Q: What does r2SCAN give for TaNiSi (F-43m)?
A: The volume per atom is 14.9 A^3/atom.

Q: What does PBEsol give for Co4Ni (I4/mmm, #139)?
A: The volume per atom is 10.4 A^3/atom.

Q: What does WC give for MgAs4 (P21/c, #14)?
A: The volume per atom is 23.1 A^3/atom.
When MgAs4 (P41212) is measured, the volume is 22.91 Å³/atom (diffraction).

Task: estimate the r2SCAN result for barium hafnium sulfide (Cmcm, #63).
Answer: volume per atom 26.4 A^3/atom

Task: estimate the PBEsol result for In4Pd5Zr (P4/mmm, #123).
Answer: volume per atom 17.5 A^3/atom

Q: What does r2SCAN give for half-Heusler GaLiSi?
A: The volume per atom is 16.5 A^3/atom.
As measured, it has a volume of 18.83 Å³/atom (diffraction).

Task: estimate the PET-MAD-S 1.6 (machine-learned potential) result for Ir2Ta2SrBa (P4mm, #99).
Answer: volume per atom 27.3 A^3/atom

Task: estimate the r2SCAN result for AlIn2N2As (Imm2, #44).
Answer: volume per atom 17.2 A^3/atom

Task: estimate the PBEsol result for Sn8Au7AgSb8 (P1, #1).
Answer: volume per atom 24.8 A^3/atom

Q: What does HSE06 give for SnZrSr2O6 (P21/c, #14)?
A: The volume per atom is 13.5 A^3/atom.

Task: estimate the PBEsol result for Na5HClF3 (Cm, #8).
Answer: volume per atom 14.8 A^3/atom

Task: estimate the r2SCAN result for WCr3V8 (C2/m, #12).
Answer: volume per atom 13.0 A^3/atom